DFT results

| compound | symmetry | case | theory | volume [Å³/atom] | experiment |
|---|---|---|---|---|---|
| ZrCu2Sn | P63/mmc | -2.4% biaxial strain in the (0001) plane | PET-OMat-S (machine-learned potential) | 16.7 | - |
| Mn2Co3Ge | P-3m1 | - | PBEsol | 11.2 | - |
| silver zinc tin sulfide | #5 | - | MACE-MPA-0 (machine-learned potential) | 23.6 | - |
| Ag₃PSe₄ | #215 | - | SG4 | 24.3 | - |
| FeSbSe | #14 | - | r2SCAN | 18.0 | - |
| calcium aluminum niobium oxide (Ca₂AlNbO₆) | #12 | - | SevenNet-0 (machine-learned potential) | 11.5 | - |
| rubidium tantalum niobium oxide (Rb₂TaNbO₆) | #44 | - | PET-MAD-S 1.6 (machine-learned potential) | 13.6 | - |
| A7 P | R-3m | +1% uniaxial strain along [1-100] | r²SCAN+D3(BJ) | 15.5 | unstrained P (Cmce): volume = 19.03 Å³/atom (293 K, diffraction) |
| chromium bismuth telluride (CrBi₄Te₇) | #12 | - | CHGNet 0.3.0 (machine-learned potential) | 32.9 | - |
| zirconium monotelluride | #225 | - | PBEsol | 24.4 | ZrTe (P-6m2): volume = 23.68 Å³/atom (diffraction) |
| intermetallic NbMo₄ | #12 | - | MACE-MPA-0 (machine-learned potential) | 16.1 | - |
| intermetallic Ir₆InAl | #123 | - | PBEsol | 14.6 | - |
| C₄F₁₂O₅Sb₂ | #15 | 3 GPa | r²SCAN+D3(BJ) | 11.9 | C4F12O5Sb2 (C2/c) at ambient pressure: volume = 14.76 Å³/atom (diffraction) |
| Cd6MgZnS6Se2 | Fmm2 | +2.4% biaxial strain in the (010) plane | PBEsol | 25.0 | - |
| BaSr2Ti3O9 | P4/mmm | +2% biaxial strain in the (100) plane | LDA+U | 12.3 | - |
| molybdenum tungsten antimonide (MoWSb₃) | #8 | - | PBEsol | 20.7 | - |